Simulation summary

[r2SCAN meta-GGA] Al2NP (Pmn21), +2% biaxial strain in the (001) plane: softest optical mode frequency at q = 0 (negative if unstable) = 109.8 1/cm, average κ_L at room temperature = 27.92 W/m·K, Tr(κ_L)/3 at room temperature with zero isotopic mass variance = 27.93 W/m·K
[EAM (force field)] MgAg2Cu (I4/mmm): softest optical mode frequency at q = 0 (negative if unstable) = 109.6 1/cm
[EAM (force field)] AlPd6Mo (P4/mmm): softest optical mode frequency at q = 0 (negative if unstable) = 87.34 1/cm
[HSE06 hybrid DFT] diplatinum silicide (Pt2Si) (Fm-3m): softest optical mode frequency at q = 0 (negative if unstable) = 165.2 1/cm
[DFT (PBEsol)] Zr2Co2FeNi (C2/m), on the lattice of Zr2Co2NiPd: softest optical mode frequency at q = 0 (negative if unstable) = 97.92 1/cm
[DFT (PBEsol)] PdNi2Co (R-3m): softest optical mode frequency at q = 0 (negative if unstable) = 82.75 1/cm
[DFT (PBEsol)] tellurium dioxide (TeO2) (Fdd2): softest optical mode frequency at q = 0 (negative if unstable) = 138.8 1/cm, orientationally averaged electronic relative permittivity ε_r,∞ = 5.062, orientationally averaged refractive index in the long-wavelength limit = 2.250 [lab value: TeO2 (P41212): refractive index = 2.35; TeO2 (alpha, tetragonal paratellurite, P41212): electronic permittivity = 5.38 (single crystal, along c, 300 K, FT-IR reflectance)]
[SevenNet-l3i5+D3(BJ) (machine-learned potential)] Xe (P63/mmc), at 1.5 GPa: softest optical mode frequency at q = 0 (negative if unstable) = 25.86 1/cm
[r2SCAN meta-GGA] hcp Cd (P63/mmc), at 6 GPa (remark: doubtful: the k-mesh, or the interpolation on it, may be too coarse): softest optical mode frequency at q = 0 (negative if unstable) = 59.18 1/cm, basal-plane resistivity due to electron-phonon scattering at room temperature = 8.145 μΩ cm, ρ_c (phonon-limited, 300 K) = 4.749 μΩ cm, dimensionless electron–phonon coupling λ_el-ph = 0.383, electronic MFP λ_e (T = 300 K) = 17.84 nm [lab value: Cd (hcp, P63/mmc) at ambient pressure: electron–phonon coupling constant = 0.38; Cd (hexagonal, P63/mmc) at ambient pressure: resistivity = 6.8 μΩ cm (single crystal, in the basal plane, 293 K), resistivity = 7.79 μΩ cm (single crystal, along c, 273 K)]
[DFT (PBEsol)] wurtzite zinc selenide, -1.5% biaxial strain in the (10-10) plane: softest optical mode frequency at q = 0 (negative if unstable) = 44.65 1/cm, orientationally averaged electronic relative permittivity ε_r,∞ = 7.205, orientationally averaged refractive index in the long-wavelength limit = 2.684 [lab value: unstrained ZnSe (phase not stated): electronic permittivity = 5.9 (optical dielectric constant); unstrained ZnSe (zincblende, F-43m): refractive index = 2.66 (wavelength within 546-633 nm)]
[PET-OMAD-S (machine-learned potential)] AlCuIrNb (F-43m): softest optical mode frequency at q = 0 (negative if unstable) = 82.04 1/cm
[HSE06 hybrid DFT] Na3ClF2 (P-3m1): softest optical mode frequency at q = 0 (negative if unstable) = 102.0 1/cm
[HSE06 hybrid DFT] CuAu3 (Pm-3m), +2% biaxial strain in the (110) plane, other dimensions held: softest optical mode frequency at q = 0 (negative if unstable) = 73.39 1/cm
[r2SCAN meta-GGA] indium oxide (In2O3) (C2/m), on the lattice of Sc2O3: softest optical mode frequency at q = 0 (negative if unstable) = 85.16 1/cm, orientationally averaged electronic relative permittivity ε_r,∞ = 4.428, orientationally averaged refractive index in the long-wavelength limit = 2.104 [lab value: unstrained In2O3 (Ia-3): electronic permittivity = 4.5, refractive index = 1.95 (at 1250 nm)]
[vdW-DF-C09] Ga2InAsSb2 (Imm2): softest optical mode frequency at q = 0 (negative if unstable) = 36.27 1/cm
[r2SCAN meta-GGA] alpha-quartz silica (P3221): softest optical mode frequency at q = 0 (negative if unstable) = 129.3 1/cm, average κ_L at room temperature = 6.686 W/m·K, in-plane (⊥ c) lattice thermal conductivity at room temperature = 5.240 W/m·K, c-axis lattice thermal conductivity at room temperature = 9.577 W/m·K, Tr(κ_L)/3 at room temperature with zero isotopic mass variance = 6.701 W/m·K [lab value: thermal conductivity = 7.6 W/(m K) (quartz, 293 K), thermal conductivity = 6.21 W/(m K) (single crystal, in the basal plane, 300 K, TPRC recommended value from compiled measurements), thermal conductivity = 9.2 W/(m K) (quartz, single crystal, along c, 298 K)]
[r2SCAN meta-GGA] RhIrMo2 (P4/mmm): softest optical mode frequency at q = 0 (negative if unstable) = 115.9 1/cm
[r2SCAN meta-GGA] SnBe2SiP4 (I-4), +2% biaxial strain in the (001) plane: softest optical mode frequency at q = 0 (negative if unstable) = 141.2 1/cm, orientationally averaged electronic relative permittivity ε_r,∞ = 9.328, orientationally averaged refractive index in the long-wavelength limit = 3.054
[DFT-LDA] layered LiMoO2 (R-3m): softest optical mode frequency at q = 0 (negative if unstable) = 287.2 1/cm
[rVV10] ScGaSb2Te6 (R3m): softest optical mode frequency at q = 0 (negative if unstable) = -33.69 1/cm
[DFT (PBEsol)] CdPb4S2Se3 (Imm2): softest optical mode frequency at q = 0 (negative if unstable) = -35.64 1/cm
[DFT (PBEsol)] Cd4Hg2SeTe5 (P3m1): softest optical mode frequency at q = 0 (negative if unstable) = 14.65 1/cm, average κ_L at room temperature = 1.701 W/m·K, Tr(κ_L)/3 at room temperature with zero isotopic mass variance = 1.715 W/m·K
[SevenNet-0 (machine-learned potential)] In2HgCaF10 (P-1): softest optical mode frequency at q = 0 (negative if unstable) = 53.16 1/cm
[DFT (PBEsol)] La2AsSe (R-3m): softest optical mode frequency at q = 0 (negative if unstable) = 104.1 1/cm, basal-plane resistivity due to electron-phonon scattering at room temperature = 18.09 μΩ cm, ρ_c (phonon-limited, 300 K) = 17.50 μΩ cm, dimensionless electron–phonon coupling λ_el-ph = 0.238, electronic MFP λ_e (T = 300 K) = 10.64 nm
[LDA+SOC] calcium peroxide (CaO2) (Cmcm), on the lattice of SrO2: softest optical mode frequency at q = 0 (negative if unstable) = 58.75 1/cm
[rVV10] Hf2S3 (R-3m): softest optical mode frequency at q = 0 (negative if unstable) = 70.08 1/cm
[r²SCAN+D3(BJ)-ATM] AlZnNO (Pmc21): softest optical mode frequency at q = 0 (negative if unstable) = 106.9 1/cm, orientationally averaged electronic relative permittivity ε_r,∞ = 4.160, orientationally averaged refractive index in the long-wavelength limit = 2.040
[HSE06 hybrid DFT] Au5Mo (Cmmm) (remark: not the ground state): softest optical mode frequency at q = 0 (negative if unstable) = 62.92 1/cm
[GFN1-xTB (tight binding)] Al4PAs2Sb (I-42m), +3% uniaxial strain along [100], other dimensions held: softest optical mode frequency at q = 0 (negative if unstable) = 53.41 1/cm
[PET-OMat-S+D3(BJ) (machine-learned potential)] SnMg2SiN4 (I-42m): softest optical mode frequency at q = 0 (negative if unstable) = 200.4 1/cm
[r2SCAN meta-GGA] Al2Cs2As2S (C2/m), at 2 GPa: softest optical mode frequency at q = 0 (negative if unstable) = 56.99 1/cm
[HSE06 hybrid DFT] AuGeBi (P3m1): softest optical mode frequency at q = 0 (negative if unstable) = 83.99 1/cm